{"compound": "GeO4Zn2", "space_group": "R-3", "method": "GGA-PBE", "theoretical VBM–CBM gap [eV]": 2.0, "experiment": "band gap 4.68 eV"}
{"compound": "defect chalcopyrite CdGa2S4", "system": "using the r²SCAN-relaxed structure", "method": "PBE0", "theoretical VBM–CBM gap [eV]": 4.0, "experiment": "band gap 3.44 eV"}
{"compound": "AlVTe2O8", "space_group": "P21/c", "method": "HSE06+D3", "theoretical VBM–CBM gap [eV]": 4.0, "experiment": "band gap 2.9 eV (UV-vis diffuse reflectance)"}
{"compound": "orthorhombic GaLaO3", "system": "using the r²SCAN-relaxed structure", "method": "HSE", "theoretical VBM–CBM gap [eV]": 5.4, "experiment": "band gap 4.4 eV"}
{"compound": "Sr-åkermanite (MgO7Si2Sr2)", "system": "using the r²SCAN-relaxed structure", "method": "B3LYP", "theoretical VBM–CBM gap [eV]": 6.7, "experiment": "optical gap 7.29 eV (powder, 10 K, host exciton peak in synchrotron VUV excitation spectrum)"}
{"compound": "Ruddlesden–Popper O7Sr3Ti2", "space_group": "I4/mmm", "system": "using the r²SCAN-relaxed structure", "method": "HSE", "theoretical VBM–CBM gap [eV]": 3.4, "experiment": "band gap 3.44 eV (powder, 295 K, diffuse reflectance)"}
{"compound": "B1 FNa", "method": "revPBE", "theoretical VBM–CBM gap [eV]": 6.1, "experiment": "band gap 11.6 eV (NaCl structure)"}
{"compound": "o-PSi", "method": "HSE06+D3", "theoretical VBM–CBM gap [eV]": 1.5, "experiment": "band gap 1.71 eV"}
{"compound": "rock-salt RbI", "space_group": "Fm-3m", "system": "on the r2SCAN+rVV10 structure", "method": "B3LYP", "theoretical VBM–CBM gap [eV]": 5.3, "experiment": "band gap 6.3 eV (NaCl structure)"}
{"compound": "BaF4Mn", "space_group": "Cmc2_1", "method": "r2SCAN+D4", "theoretical VBM–CBM gap [eV]": 3.4}
{"compound": "Ge2Na2S6Zn", "space_group": "Cc", "system": "using the r²SCAN-relaxed structure", "method": "PBEsol with ACBN0's U's", "theoretical VBM–CBM gap [eV]": 3.2, "experiment": "band gap 3.25 eV"}
{"compound": "Al2Fe3O12Si3", "space_group": "Ia-3d", "method": "revPBE+D3", "remark": "D3 may have made this false", "theoretical VBM–CBM gap [eV]": 0.2}
{"compound": "Tl2SnS3", "space_group": "C2/m", "system": "on the r2SCAN+rVV10 structure", "method": "PBE0", "theoretical VBM–CBM gap [eV]": 2.0, "experiment": "band gap 1.44 eV (indirect)"}
{"compound": "rock salt PbTe", "space_group": "Fm-3m", "system": "cell and ions relaxed in r2SCAN+rVV10", "method": "G0W0 from r2SCAN", "theoretical VBM–CBM gap [eV]": 1.2, "experiment": "band gap 0.32 eV (rock salt, 300 K, earlier experiment)"}
{"compound": "Fe2O4Yb", "space_group": "R-3m", "method": "r2SCAN+rVV10", "theoretical VBM–CBM gap [eV]": 0.0, "experiment": "Fe2O4Yb (R-3m): optical gap 0.1 eV (approximate, linear extrapolation of absorption edge, epitaxial film on YSZ, optical absorption)"}
{"compound": "Cs2NaBiCl6", "space_group": "Fm-3m", "method": "HSE", "theoretical VBM–CBM gap [eV]": 4.7, "experiment": "optical gap 3.1 eV (powder, diffuse reflectance)"}
{"compound": "orthorhombic Bi2S3", "method": "HSE06+D3", "theoretical VBM–CBM gap [eV]": 1.9, "experiment": "band gap 1.3 eV (298 K)"}
{"compound": "Eu2O12W3", "space_group": "C2/c", "method": "HSEsol", "theoretical VBM–CBM gap [eV]": 3.4}
{"compound": "rutile O2Ru", "method": "AM05", "theoretical VBM–CBM gap [eV]": 0.0, "experiment": "band gap 0 eV (rutile, metallic, no gap)"}
{"compound": "Na2O2", "space_group": "P-62m", "method": "HSEsol", "theoretical VBM–CBM gap [eV]": 4.0}
{"compound": "CsCuS6", "space_group": "P-1", "method": "BLYP", "remark": "it relaxed far from the starting structure", "theoretical VBM–CBM gap [eV]": 1.3, "experiment": "band gap 2.2 eV"}
{"compound": "rhombohedral SbI3", "space_group": "R-3", "system": "on the r2SCAN+rVV10 structure", "method": "G0W0 from r2SCAN", "theoretical VBM–CBM gap [eV]": 3.0, "experiment": "band gap 2.2 eV"}
{"compound": "chalcopyrite LiGaTe2", "space_group": "I-42d", "method": "PBE+D3", "theoretical VBM–CBM gap [eV]": 1.7, "experiment": "band gap 2.41 eV"}
{"compound": "Sm-211 (BaCuO5Sm2)", "method": "r2SCANh", "remark": "4f levels left out", "theoretical VBM–CBM gap [eV]": 3.0}